Calculations on the niobium nitride NbN [Fm3̄m] with DFT (PBEsol) yield an average DOS within approximately ±0.2 eV of the Fermi level of 0.433 states/eV per atom and a Fermi-surface average of vF of 9.002 10⁵ m/s.
With DFT (PBE), we obtain for the W-Mo compound WMo₆ [R3̄] ((0001) biaxial strain, ε = -2%) an average DOS within approximately ±0.2 eV of the Fermi level of 0.590 states/eV per atom.
Calculations on Cd₃B₂Sn₃C₂ [P6̄m2] ((0001) biaxial strain, ε = -0.8%) with DFT-LDA (remark: doubtful) yield an average DOS within approximately ±0.2 eV of the Fermi level of 0.285 states/eV per atom.
With DFT-LDA, we obtain for SnSi2CGe2 [Imm2] (+1.6% uniaxial strain along [010]) an average DOS within approximately ±0.2 eV of the Fermi level of 0.021 states/eV per atom, a ΔE vs. the undeformed cell of 2.455 meV per atom and a uniaxial stress (tension positive) of 2.683 GPa.
With TPSS, we obtain for CSi₃ [P3m1] an average DOS within approximately ±0.2 eV of the Fermi level of 0.221 states/eV per atom and a Fermi-surface average of vF of 5.136 10⁵ m/s.
As measured, MnPtSb (F-43m) has an ordered moment of 4.02 μB (half-Heusler, for Mn, spin moment only, XMCD sum rules). With r2SCAN meta-GGA, we obtain for C1b MnPtSb an average DOS within approximately ±0.2 eV of the Fermi level of 0.301 states/eV per atom, a Fermi-surface average of vF of 8.154 10⁵ m/s, a spin polarisation near the Fermi level of 42.20 % and a largest atomic spin magnetic moment of 4.120 μ_B.
With LDA (VWN), we obtain for the zirconium titanium telluride ZrTiTe₄ [P3̄m1] an average DOS within approximately ±0.2 eV of the Fermi level of 0.423 states/eV per atom.
Calculations on the calcium oxide CaO₃ [Pmm2] with PBE+D3(BJ) yield an average DOS within approximately ±0.2 eV of the Fermi level of 0.262 states/eV per atom and a Fermi-surface average of vF of 6.038 10⁵ m/s.
Calculations on LaIrGe3 [I4mm] with WC yield an average DOS within approximately ±0.2 eV of the Fermi level of 0.313 states/eV per atom.
With DFT (PBE), we obtain for Cu5Sn3 [P-6m2] an average DOS within approximately ±0.2 eV of the Fermi level of 0.302 states/eV per atom.
With DFT (PBE), we obtain for the Pt-Ni-Ga-Al compound Pt₂Ni₂Ga₃Al₃ [Pm] ((001) biaxial strain, ε = +1.5%) an average DOS within approximately ±0.2 eV of the Fermi level of 0.230 states/eV per atom, a ΔE vs. the undeformed cell of 5.114 meV per atom and a mean in-plane stress (negative in compression) of 3.498 GPa.
With DFT (PBEsol), we obtain for PbSiGe₂ [R3m] (-3% biaxial (112̄0) strain at constant perpendicular cell length) an average DOS within approximately ±0.2 eV of the Fermi level of 0.125 states/eV per atom.
Calculations on ZrMoN2 [P4/mmm] (on the lattice of ZrTiN2) with revPBE yield an average DOS within approximately ±0.2 eV of the Fermi level of 0.631 states/eV per atom and a Fermi-surface average of vF of 5.231 10⁵ m/s.
Calculations on the lead zirconium ruthenium oxide Pb₂ZrRuO₆ [I4/m] with optB88-vdW yield an average DOS within approximately ±0.2 eV of the Fermi level of 0.306 states/eV per atom, a spin polarisation near the Fermi level of -88.66 % and a largest atomic spin magnetic moment of 1.322 μ_B.
In experiments on VMn2Al (Fm-3m), the ordered moment is 1.5 μB (L21, for Mn, 298 K, neutron powder diffraction). Calculations on full-Heusler VMn₂Al with r2SCAN meta-GGA (remark: doubtful) yield an average DOS within approximately ±0.2 eV of the Fermi level of 0.925 states/eV per atom, a Fermi-surface average of vF of 2.445 10⁵ m/s, a spin polarisation near the Fermi level of -21.44 % and a largest atomic spin magnetic moment of 2.322 μ_B.
Calculations on the iridium cobalt nickel silicide IrCoNiSi₆ [I4mm] with AM05 yield an average DOS within approximately ±0.2 eV of the Fermi level of 0.282 states/eV per atom.
Calculations on the Ti-Mo compound TiMo [Cmmm] with DFT-LDA yield an average DOS within approximately ±0.2 eV of the Fermi level of 1.100 states/eV per atom and a Fermi-surface average of vF of 4.798 10⁵ m/s.
With DFT (PBEsol), we obtain for the Ca-Au-Cd compound CaAu₂Cd [Fm3̄m] an average DOS within approximately ±0.2 eV of the Fermi level of 0.378 states/eV per atom, a Fermi-surface average of vF of 9.423 10⁵ m/s, a GH of 19.26 GPa, a Hill Young's modulus EH of 53.41 GPa, an elastic tensor component C11 of 91.14 GPa and an elastic tensor component C12 of 72.01 GPa.
Calculations on Mo₆SiAs [Pm3̄] with DFT (PBE) yield an average DOS within approximately ±0.2 eV of the Fermi level of 0.512 states/eV per atom.
Calculations on the Mn-Pt-Ni compound Mn₂PtNi₅ [P4/mmm] with DFT (PBEsol) yield an average DOS within approximately ±0.2 eV of the Fermi level of 1.027 states/eV per atom, a spin polarisation near the Fermi level of 11.92 % and a largest atomic spin magnetic moment of 3.172 μ_B.
Calculations on the titanium tantalum tungsten silicide TiTaWSi₆ [P2] with DFT-LDA yield an average DOS within approximately ±0.2 eV of the Fermi level of 0.343 states/eV per atom.
Calculations on GeSi₇ [R3] with r²SCAN+rVV10 yield an average DOS within approximately ±0.2 eV of the Fermi level of 0.078 states/eV per atom.
With r2SCAN meta-GGA, we obtain for the titanium platinum selenide TiPtSe₄ [P2/m] (remark: doubtful) an average DOS within approximately ±0.2 eV of the Fermi level of 0.143 states/eV per atom.
Calculations on AgBSi [P6₃/mmc] with PBE+SOC yield an average DOS within approximately ±0.2 eV of the Fermi level of 0.146 states/eV per atom.
With r²SCAN+D3(BJ)-ATM+SOC, we obtain for B1 InSe an average DOS within approximately ±0.2 eV of the Fermi level of 0.476 states/eV per atom.
Calculations on the Pt-Al compound PtAl₇ [Cmmm] with rSCAN (remark: doubtful: the k-mesh, or the interpolation on it, may be too coarse) yield an average DOS within approximately ±0.2 eV of the Fermi level of 0.331 states/eV per atom.
Calculations on TiIr2Al3 [P-3m1] (on the lattice of TiNi2Al3) with DFT (PBE) yield an average DOS within approximately ±0.2 eV of the Fermi level of 0.618 states/eV per atom.
In the lab, Nb (Im-3m) at ambient pressure shows a plasma energy of 7.21 eV (from infrared Drude fit, optical) and a product of resistivity and mean free path of 3.7 10⁻¹⁶ Ω m² (the empirical constant of Goodman and Kuhn). With DFT-LDA, we obtain for Nb (at a pressure of 12 GPa) an average DOS within approximately ±0.2 eV of the Fermi level of 1.371 states/eV per atom, a Fermi-surface average of vF of 6.076 10⁵ m/s, a free-carrier plasma energy averaged over all directions of 10.19 eV and a directionally averaged resistivity–mean free path product of 3.579 10⁻¹⁶ Ω m².
Calculations on the niobium arsenide Nb₃As [Pm3̄n] (shear strain of +2.25% between the [001] and [110] directions) with DFT (PBE) (remark: doubtful) yield an average DOS within approximately ±0.2 eV of the Fermi level of 0.468 states/eV per atom.
Calculations on the Cr-Ni-Bi compound Cr₃NiBi₄ [P3̄m1] (using the Cr₃NiSb₄ cell parameters) with r2SCAN meta-GGA yield an average DOS within approximately ±0.2 eV of the Fermi level of 0.366 states/eV per atom, a spin polarisation near the Fermi level of 62.35 % and a largest atomic spin magnetic moment of 3.564 μ_B.
Calculations on the Al-Cu compound AlCu [R3̄m] (+1.5% uniaxial strain parallel to [0001]) with TPSS yield an average DOS within approximately ±0.2 eV of the Fermi level of 0.323 states/eV per atom and a Fermi-surface average of vF of 9.359 10⁵ m/s.
With DFT (PBE), we obtain for the Mn-Co-Pd-Pt compound MnCoPd₃Pt₃ [Pmm2] (using the MnCoPd₃Ni₃ cell parameters) an average DOS within approximately ±0.2 eV of the Fermi level of 1.088 states/eV per atom, a spin polarisation near the Fermi level of -27.42 % and a largest atomic spin magnetic moment of 3.620 μ_B.